When K2Se (Fm-3m) is measured, the formation enthalpy is -395 kJ/mol (298 K). PBE gives antifluorite K2Se (space group Fm-3m) an E_form of -1.1 eV/atom.
r2SCAN+D4 gives skutterudite CeOs₄P₁₂ an E_form of -0.7 eV/atom.
HSE06 predicts that Zn₃In₂S₆ (space group P3m1, No. 156) has an E_form of -0.8 eV/atom.
PBE+D3 gives Na₃VB₆O₁₃ (space group P2₁2₁2₁, No. 19) an E_form of -2.4 eV/atom.
Experiment gives Fe3Al2Si3O12 (Ia-3d) a formation enthalpy of -5261.3 kJ/mol (almandine, 298 K). r2SCAN+D3 gives almandine (Fe₃Al₂Si₃O₁₂) (remark: D3 may have made this false) an E_form of -2.6 eV/atom.
r²SCAN predicts that Heusler Ni₂TaAl has an E_form of -0.5 eV/atom.
PBE predicts that o-LuFeO₃ has an E_form of -2.4 eV/atom.
In the lab, Li2Te (Fm-3m) shows a formation enthalpy of -85 kcal/mol (298 K). PBE0 predicts that antifluorite Li₂Te (space group Fm3̄m, No. 225) has an E_form of -1.2 eV/atom.
revTPSS gives perovskite HoCoO₃ an E_form of -2.4 eV/atom.
BLYP predicts that CrC6O6 (space group Pnma) (remark: it relaxed far from the starting structure) has an E_form of -0.9 eV/atom.
HSE06 predicts that CsCdInTe₃ (space group C2/c, No. 15) (remark: it relaxed far from the starting structure) has an E_form of -0.8 eV/atom.
Experiment gives GaAsO4 (P3121) a formation enthalpy of -240.6 kcal/mol (298 K). vdW-DF2 gives alpha-GaAsO₄ an E_form of -1.5 eV/atom.
As measured, CsF (Fm-3m) has a formation enthalpy of -131.5 kcal/mol, or -2.851 eV/atom (298 K). PBE+D3 gives rocksalt CsF (space group Fm3̄m, No. 225) an E_form of -2.7 eV/atom.
rev-vdW-DF2 predicts that H-phase Ti₂CS has an E_form of -1.4 eV/atom.
PBEsol predicts that CsSc(SeO₃)₂ (space group Pnma, No. 62) has an E_form of -1.8 eV/atom.
PBE0 predicts that β′-Ni₂TiAl has an E_form of -0.6 eV/atom.
r2SCAN0 gives La2MgTiO6 (space group P21/c) an E_form of -3.6 eV/atom.
Experiment gives BaZrO3 (Pm-3m) a formation enthalpy of -423.2 kcal/mol (298 K). PBE+D3 predicts that cubic BaZrO₃ (space group Pm3̄m, No. 221) has an E_form of -3.4 eV/atom.
PBEsol predicts that EuRu4Sb12 (space group Im-3) has an E_form of -0.3 eV/atom.
As measured, SnS2 (P-3m1) has a formation enthalpy of -154 kJ/mol (298 K). PBE+D3 predicts that 2H-SnS₂ has an E_form of -0.4 eV/atom.
In experiments on MnB2 (P6/mmm), the formation enthalpy is -94.2 kJ/mol (298 K). optB88-vdW predicts that AlB2-type MnB₂ (space group P6/mmm, No. 191) has an E_form of -0.3 eV/atom.
Experimentally, ZrSi (Pnma) has a formation enthalpy of -35.3 kcal/mol (B27, 298 K). PBE gives FeB-type ZrSi an E_form of -0.9 eV/atom.
PBE+D3 gives monoclinic InTaO₄ an E_form of -2.4 eV/atom.
When Bi2WO6 (Pca21) is measured, the formation enthalpy is -1441 kJ/mol (oxide-melt solution calorimetry). revPBE predicts that Bi2WO6 (space group Pca21) has an E_form of -1.6 eV/atom.
In experiments on BiSI (Pnma), the formation enthalpy is -116.3 kJ/mol (powder, 298 K, decomposition pressure measurements). vdW-DF-cx predicts that demicheleite-(I) (BiSI) has an E_form of -0.5 eV/atom.
revTPSS predicts that KIn(TeO₃)₂ (space group Pnma, No. 62) has an E_form of -1.4 eV/atom.
Experiment gives NiF2 (P42/mnm) a formation enthalpy of -651.5 kJ/mol (298 K). HSEsol predicts that rutile NiF₂ (space group P4₂/mnm, No. 136) has an E_form of -2.4 eV/atom.
Experimentally, MnF2 (P42/mnm) has a formation enthalpy of -190 kcal/mol (298 K). HSEsol predicts that rutile MnF2 (space group P42/mnm) has an E_form of -2.9 eV/atom.
LDA predicts that Ag₅IO₆ (space group R3̄c, No. 167) has an E_form of -0.3 eV/atom.
In the lab, HfCo (Pm-3m) shows a formation enthalpy of -85.6 kJ/mol (298 K, direct synthesis calorimetry). revPBE+D3 gives B2 HfCo (space group Pm-3m) an E_form of -0.4 eV/atom.
Experiment gives MnAs (P63/mmc) a formation enthalpy of -57 kJ/mol (hexagonal, 298 K). r²SCAN gives NiAs-type MnAs an E_form of -0.5 eV/atom.
When AgCl (Fm-3m) is measured, the formation enthalpy is -127.1 kJ/mol (chlorargyrite, 298.15 K). BEEF-vdW predicts that rocksalt AgCl (space group Fm3̄m, No. 225) has an E_form of -0.6 eV/atom.